Calculated properties

Crystal	Space group	System	Functional	Remark	Result	lab value
Ca2GeO4	Fddd	-	HSE06 hybrid DFT	-	calculated widest band gap in the vicinity of the Fermi level 5.409 eV; calculated gap between the highest occupied and lowest unoccupied levels 5.409 eV	-
AsAuSn	P1	neutral Sn-site vacancy, supercell size: 36 atoms, reference: pure elements	r2SCAN meta-GGA	doubtful	formation energy 1.88 eV	-
MgNa4Se8Si2Zn	Amm2	-	DFT (PBEsol)	-	volume 26.5 Å^3/atom	-
IrRu4	R-3m	-	PET-MAD-S 1.6 (machine-learned potential)	-	ΔHf 0.07 eV per atom	-
AlC2PV4	P-6m2	B dopant on a C site, 1 out of 8	r2SCAN meta-GGA	-	unit-cell edge length a 2.986 Å; c 11.93 Å; mean dopant-site bond length (CN = 6) 2.076 Å; relative change in volume per atom 0.514 %	-
AgPt7	Fm-3m	neutral Pt-site vacancy (next to 12 Pt), simulation box of 32 atoms	TM	-	near-Fermi-level density of states (DOS, window half-width ≈ 0.4 eV) 1.133 states/eV per atom	-
AgAu2CuSn2	Cmme	(010) facet, d_slab = 6.6 Å	HSE06 hybrid DFT	-	calculated bandgap energy 0.00 eV	-
Ru3RhAl4	I4/mmm	-	r²SCAN+D3(BJ)	-	volume 13.0 Å^3/atom	-
Al2Y3Zn9	C2/m	-	HSE06 hybrid DFT	-	near-Fermi-level density of states (DOS, window half-width ≈ 0.4 eV) 0.372 states/eV per atom	-
Fe5CoPt4	Pmmm	-	DFT (PBEsol)	-	lowest optical phonon frequency at Γ (imaginary shown as negative) 37.88 cm-1	-
Pd2TiZn3	P4mm	(110) facet, d_slab = 6.7 Å	r2SCAN meta-GGA	-	work function Φ 4.51 eV	-
Ir8Pd	I4/mmm	(001) facet, d_slab = 7.7 Å	r2SCAN meta-GGA	-	near-Fermi-level density of states (DOS, window half-width ≈ 0.2 eV) 1.315 states/eV per atom	-
cobalt monoboride	Pnma	-	DFT (PBEsol)	-	volume 7.5 Å^3/atom	volume 7.86 Å³/atom (diffraction)
CoMo2NiSi2	R3m	(11-20) facet, d_slab = 7.7 Å	r2SCAN meta-GGA	-	near-Fermi-level density of states (DOS, window half-width ≈ 0.2 eV) 0.897 states/eV per atom	-
Nb2Ta3Te4	Cm	-	HSE12s	-	near-Fermi-level density of states (DOS, window half-width ≈ 0.4 eV) 0.449 states/eV per atom	-
Ag3Cu4In3Sn2	Cm	-	HSE06 hybrid DFT	-	calculated bandgap energy 0.00 eV	-